Q: What does Vashishta (force field) give for α-cristobalite SiO2 [P41212]?
A: The volume is 13.5 Å³/atom.
As measured, it has a volume of 14.36 Å³/atom (301 K, diffraction).